NaBiTe$_{2}$ (No. 166) | PBEsol | lowest Γ-point phonon frequency excluding acoustic modes (imaginary reported as negative) 72.95 1/cm
CaC2-III (C2/m) | PET-OMAD-S (machine-learned potential) | volume per atom 15.7 Å3/atom; vs lab value: CaC2 (P-1): volume 16.32 Å³/atom (diffraction)
TiNbTa4C6 (C2/m) | r²SCAN+SOC | calculated E$_{gap}$ 0.00 eV
Si5C4Ge (Cm) | PET-OMAD-S (machine-learned potential) | ΔE$_{f}$ -0.02 eV per atom